With PBEsol+D3, we obtain for a 2D form of gallium(II) sulfide (P63mc, #186) (2 layers) an ionization potential of 5.84 eV. Experimentally, GaS (P63/mmc) has an ionisation energy of 6.5 eV (ultraviolet photoemission in ultrahigh vacuum).

With HSE06@PBE, we obtain for a (11-20)-oriented slab of GaAlN2 (about 8 Å thick) an ionization potential of 6.57 eV.